orthorhombic Zn6Rh [Cmmm] / r2SCAN meta-GGA / plasma frequency: 5.60 eV / rms Fermi velocity: 7.26 ×10⁵ m/s / resistivity times mean free path: 12.1 ×10⁻¹⁶ Ω m² / lowest plasma frequency: 4.96 eV / highest plasma frequency: 6.03 eV / resistivity times mean free path along best axis: 11.3 ×10⁻¹⁶ Ω m²
orthorhombic RhMoV2 [Cmcm] / r2SCAN meta-GGA / plasma frequency: 4.14 eV / rms Fermi velocity: 3.34 ×10⁵ m/s / resistivity times mean free path: 11.6 ×10⁻¹⁶ Ω m² / lowest plasma frequency: 3.98 eV / highest plasma frequency: 4.28 eV / resistivity times mean free path along best axis: 10.8 ×10⁻¹⁶ Ω m²
cubic Al [P4132] / r2SCAN meta-GGA / plasma frequency: 7.12 eV / rms Fermi velocity: 8.98 ×10⁵ m/s / resistivity times mean free path: 9.32 ×10⁻¹⁶ Ω m² [observed: Al (Fm-3m): plasma energy 14.8 eV, product of resistivity and mean free path 7.6 10⁻¹⁶ Ω m² (single crystal, by Fuchs' model, residual resistivity against thickness)]
CaZnGe [P-6m2] / r2SCAN meta-GGA / plasma frequency: 2.18 eV / rms Fermi velocity: 3.68 ×10⁵ m/s / resistivity times mean free path: 47.2 ×10⁻¹⁶ Ω m² / lowest plasma frequency: 1.29 eV / highest plasma frequency: 2.51 eV / resistivity times mean free path along best axis: 39.3 ×10⁻¹⁶ Ω m²
orthorhombic AlZn2Sc6 [Immm] / r2SCAN meta-GGA / plasma frequency: 1.58 eV / rms Fermi velocity: 1.47 ×10⁵ m/s / resistivity times mean free path: 33.1 ×10⁻¹⁶ Ω m² / lowest plasma frequency: 1.36 eV / highest plasma frequency: 1.74 eV / resistivity times mean free path along best axis: 27.9 ×10⁻¹⁶ Ω m²
NaAg2PtCl8 [P2/m] / r2SCAN+rVV10 / plasma frequency: 0.54 eV / rms Fermi velocity: 1.35 ×10⁵ m/s / resistivity times mean free path: 252 ×10⁻¹⁶ Ω m² / lowest plasma frequency: 0.17 eV / highest plasma frequency: 0.80 eV / resistivity times mean free path along best axis: 130 ×10⁻¹⁶ Ω m²
tetragonal NiFeCr [I4mm] / r2SCAN meta-GGA / plasma frequency: 2.02 eV / rms Fermi velocity: 2.17 ×10⁵ m/s / resistivity times mean free path: 30.8 ×10⁻¹⁶ Ω m² / lowest plasma frequency: 1.73 eV / highest plasma frequency: 2.15 eV / resistivity times mean free path along best axis: 26.7 ×10⁻¹⁶ Ω m²
hexagonal Er [P63/mmc] / r2SCAN meta-GGA / plasma frequency: 3.44 eV / rms Fermi velocity: 4.11 ×10⁵ m/s / resistivity times mean free path: 17.4 ×10⁻¹⁶ Ω m² / lowest plasma frequency: 3.21 eV / highest plasma frequency: 3.87 eV / resistivity times mean free path along best axis: 14.6 ×10⁻¹⁶ Ω m²
orthorhombic InFe2Th2 [Cmmm] / r2SCAN meta-GGA / plasma frequency: 2.45 eV / rms Fermi velocity: 2.58 ×10⁵ m/s / resistivity times mean free path: 23.0 ×10⁻¹⁶ Ω m² / lowest plasma frequency: 2.09 eV / highest plasma frequency: 2.97 eV / resistivity times mean free path along best axis: 16.3 ×10⁻¹⁶ Ω m²
tetragonal Ir3CoV4 [I4/mmm] / r2SCAN meta-GGA / plasma frequency: 3.73 eV / rms Fermi velocity: 2.98 ×10⁵ m/s / resistivity times mean free path: 11.3 ×10⁻¹⁶ Ω m² / lowest plasma frequency: 3.09 eV / highest plasma frequency: 4.02 eV / resistivity times mean free path along best axis: 9.55 ×10⁻¹⁶ Ω m²
monoclinic Pt5Co [C2/m] / r2SCAN meta-GGA / plasma frequency: 5.88 eV / rms Fermi velocity: 4.33 ×10⁵ m/s / resistivity times mean free path: 7.26 ×10⁻¹⁶ Ω m² / lowest plasma frequency: 4.72 eV / highest plasma frequency: 7.01 eV / resistivity times mean free path along best axis: 5.25 ×10⁻¹⁶ Ω m²
orthorhombic Sn2YLa3 [Ibam] / r2SCAN meta-GGA / plasma frequency: 2.12 eV / rms Fermi velocity: 2.93 ×10⁵ m/s / resistivity times mean free path: 34.3 ×10⁻¹⁶ Ω m² / lowest plasma frequency: 1.77 eV / highest plasma frequency: 2.45 eV / resistivity times mean free path along best axis: 26.5 ×10⁻¹⁶ Ω m²
hexagonal FeY6Ge2 [P-62m] / r2SCAN meta-GGA / plasma frequency: 1.59 eV / rms Fermi velocity: 2.31 ×10⁵ m/s / resistivity times mean free path: 47.4 ×10⁻¹⁶ Ω m² / lowest plasma frequency: 1.46 eV / highest plasma frequency: 1.82 eV / resistivity times mean free path along best axis: 37.5 ×10⁻¹⁶ Ω m²
ScNiCu4 [F-43m] / r2SCAN meta-GGA / plasma frequency: 4.50 eV / rms Fermi velocity: 3.49 ×10⁵ m/s / resistivity times mean free path: 10.2 ×10⁻¹⁶ Ω m²
tetragonal Al9Ru5Y2 [I4/mmm] / r2SCAN meta-GGA / plasma frequency: 2.13 eV / rms Fermi velocity: 4.09 ×10⁵ m/s / resistivity times mean free path: 48.3 ×10⁻¹⁶ Ω m² / lowest plasma frequency: 2.04 eV / highest plasma frequency: 2.30 eV / resistivity times mean free path along best axis: 43.2 ×10⁻¹⁶ Ω m²
orthorhombic MgBaSi2 [Pnma] / r2SCAN meta-GGA / plasma frequency: 1.95 eV / rms Fermi velocity: 4.36 ×10⁵ m/s / resistivity times mean free path: 63.0 ×10⁻¹⁶ Ω m² / lowest plasma frequency: 0.92 eV / highest plasma frequency: 3.06 eV / resistivity times mean free path along best axis: 28.1 ×10⁻¹⁶ Ω m²
tetragonal Ru3V2Mg [P4/mmm] / r2SCAN meta-GGA / plasma frequency: 3.08 eV / rms Fermi velocity: 3.40 ×10⁵ m/s / resistivity times mean free path: 23.4 ×10⁻¹⁶ Ω m² / lowest plasma frequency: 1.62 eV / highest plasma frequency: 3.60 eV / resistivity times mean free path along best axis: 16.7 ×10⁻¹⁶ Ω m²
rhombohedral Bi6AgPt [R-3] / r2SCAN+rVV10 / plasma frequency: 4.57 eV / rms Fermi velocity: 7.46 ×10⁵ m/s / resistivity times mean free path: 18.7 ×10⁻¹⁶ Ω m² / lowest plasma frequency: 4.56 eV / highest plasma frequency: 4.59 eV / resistivity times mean free path along best axis: 18.5 ×10⁻¹⁶ Ω m²
tetragonal InPtAu2 [I-4m2] / r2SCAN meta-GGA / plasma frequency: 6.90 eV / rms Fermi velocity: 10.3 ×10⁵ m/s / resistivity times mean free path: 11.2 ×10⁻¹⁶ Ω m² / lowest plasma frequency: 6.03 eV / highest plasma frequency: 8.37 eV / resistivity times mean free path along best axis: 7.73 ×10⁻¹⁶ Ω m²
orthorhombic Ag2RhLa3 [Cmmm] / r2SCAN meta-GGA / plasma frequency: 3.43 eV / rms Fermi velocity: 3.66 ×10⁵ m/s / resistivity times mean free path: 16.4 ×10⁻¹⁶ Ω m² / lowest plasma frequency: 3.14 eV / highest plasma frequency: 3.92 eV / resistivity times mean free path along best axis: 12.6 ×10⁻¹⁶ Ω m²
monoclinic Pd3NiTiZr2As4 [Pm] / r2SCAN meta-GGA / plasma frequency: 0.83 eV / rms Fermi velocity: 2.08 ×10⁵ m/s / resistivity times mean free path: 159 ×10⁻¹⁶ Ω m² / lowest plasma frequency: 0.61 eV / highest plasma frequency: 0.97 eV / resistivity times mean free path along best axis: 114 ×10⁻¹⁶ Ω m²
tetragonal GaPd7As2 [I4/mmm] / r2SCAN meta-GGA / plasma frequency: 4.42 eV / rms Fermi velocity: 6.56 ×10⁵ m/s / resistivity times mean free path: 17.9 ×10⁻¹⁶ Ω m² / lowest plasma frequency: 4.26 eV / highest plasma frequency: 4.73 eV / resistivity times mean free path along best axis: 16.6 ×10⁻¹⁶ Ω m²
cubic NiCoZrSc [F-43m] / r2SCAN meta-GGA / plasma frequency: 2.66 eV / rms Fermi velocity: 2.46 ×10⁵ m/s / resistivity times mean free path: 20.3 ×10⁻¹⁶ Ω m²
monoclinic Y4PNSe2 [P2/m] / r2SCAN meta-GGA / plasma frequency: 3.45 eV / rms Fermi velocity: 5.55 ×10⁵ m/s / resistivity times mean free path: 24.1 ×10⁻¹⁶ Ω m² / lowest plasma frequency: 2.74 eV / highest plasma frequency: 3.93 eV / resistivity times mean free path along best axis: 19.2 ×10⁻¹⁶ Ω m²